Calculated properties

PBEsol predicts that Heusler TaCo2Al (+2% (110) biaxial strain, out-of-plane dimension fixed) has a density of states within about 0.2 eV of the Fermi level of 0.411 states/eV per atom, a mean Fermi velocity of 2.926 10⁵ m/s, a spin polarisation near the Fermi level of 23.94 %, a largest spin moment on one atom of 1.003 μB, a magnetocrystalline anisotropy (positive for an easy axis) of -0.023 meV/atom and a magnetocrystalline anisotropy per volume (positive for an easy axis) of -0.275 MJ/m³. As measured, unstrained TaCo2Al (Fm-3m) has an ordered moment of 0.75 μB (for Co).
HSE06 gives hexagonal BaPt2Si (P6_3/mmc) a density of states within about 0.2 eV of the Fermi level of 0.441 states/eV per atom.
r²SCAN predicts that tetragonal Mn2Ir2Co2GaSi (P-4m2) (+1.5% (001) biaxial strain, out-of-plane dimension fixed) has a density of states within about 0.2 eV of the Fermi level of 0.345 states/eV per atom, a spin polarisation near the Fermi level of 64.57 % and a largest spin moment on one atom of 3.521 μB.
LDA predicts that RhPtAl2 (P4/mmm) has a density of states within about 0.2 eV of the Fermi level of 0.265 states/eV per atom and a mean Fermi velocity of 8.236 10⁵ m/s.
AM05 gives rhombohedral Pt3Zn4 (R-3m) a density of states within about 0.2 eV of the Fermi level of 0.362 states/eV per atom.
HSE06 predicts that orthorhombic TaIr (Cmcm) has a density of states within about 0.2 eV of the Fermi level of 0.319 states/eV per atom, a mean Fermi velocity of 3.350 10⁵ m/s, a shear modulus (Hill average) of 124.5 GPa, a Young's modulus (Hill average) of 326.0 GPa, a Poisson's ratio (Hill average) of 0.309 and a longitudinal speed of sound in a polycrystal of 4.882 km/s.
PBEsol predicts that trigonal ordered Sr0.5Ca0.5AuAl (P-3m1) has a density of states within about 0.2 eV of the Fermi level of 0.590 states/eV per atom.
LAK gives hexagonal ordered TiP0.5Sb0.5 (P6_3/mmc) (-1% strain applied along the [11-20] axis) a density of states within about 0.2 eV of the Fermi level of 0.353 states/eV per atom, an energy relative to the unstrained cell of 0.911 meV/atom and a uniaxial stress, positive in tension of -1.599 GPa.
HSE06 gives Pd2Co3Pt2Ni (I-4m2) (remark: doubtful: the cells may differ in a second way, such as a distortion that only some of them made, so their differences needn't come from the stated change) a density of states within about 0.2 eV of the Fermi level of 0.387 states/eV per atom.
r²SCAN gives orthorhombic Al2TaC2 (Immm) (under 3 GPa) a density of states within about 0.2 eV of the Fermi level of 0.340 states/eV per atom.
PBEsol predicts that rhombohedral BaGdS2 (R-3m) has a density of states within about 0.2 eV of the Fermi level of 0.814 states/eV per atom, a mean Fermi velocity of 2.779 10⁵ m/s, a spin polarisation near the Fermi level of -59.67 % and a largest spin moment on one atom of 6.711 μB.
r2SCAN+SOC gives tetragonal BaCu2SnGe (I4mm) (ε_biax = -1.2% in the (001) plane) a density of states within about 0.2 eV of the Fermi level of 0.369 states/eV per atom.
LDA predicts that tetragonal TaMo7 (P4/mmm) (-1.6% strain applied along the [110] axis) (remark: doubtful) has a density of states within about 0.2 eV of the Fermi level of 0.523 states/eV per atom.
r²SCAN predicts that orthorhombic Cu2GeSTe2 (Imm2) (under +2.25% shear between [100] and [010]) has a density of states within about 0.2 eV of the Fermi level of 0.256 states/eV per atom, an energy relative to the unstrained cell of 0.724 meV/atom and a shear stress of 0.433 GPa.
PBEsol predicts that tetragonal CaNiO2 (P4/mmm) has a density of states within about 0.2 eV of the Fermi level of 0.594 states/eV per atom, a mean Fermi velocity of 2.486 10⁵ m/s, a spin polarisation near the Fermi level of -53.22 % and a largest spin moment on one atom of 0.367 μB.
WC predicts that hexagonal ordered Cs2.5K0.5Bi (P-6m2) has a density of states within about 0.2 eV of the Fermi level of 0.405 states/eV per atom.